Within r2SCAN+rVV10, Fe5Nb2O12 in #146 is found to have an average volume per atom of 11 Å^3/atom.

V7S8 in #164 (spin-restricted) was studied in DFT-PBE, where its average volume per atom equals 14 Å^3/atom.

Within DFT (r2SCAN), SrFeSi in #129 is found to have an average volume per atom of 24 Å^3/atom.

Within DFT (r2SCAN), InGePN4 in #82 is found to have an average volume per atom of 12 Å^3/atom.

Within r2SCAN+rVV10, Y2GeTe4 in #166 is found to have an average volume per atom of 32 Å^3/atom.

PtIBr in #14 was studied in r2SCAN+D4, where its average volume per atom equals 30 Å^3/atom.

Within DFT (r2SCAN), ScNi2H6 in #191 (spin-restricted) is found to have an average volume per atom of 7 Å^3/atom.

TlCdCl3 in P4/mmm was studied in r2SCAN+rVV10, where its average volume per atom equals 26 Å^3/atom. Measurements on TlCdCl3 (Pnma) find a volume of 26.44 Å³/atom (diffraction).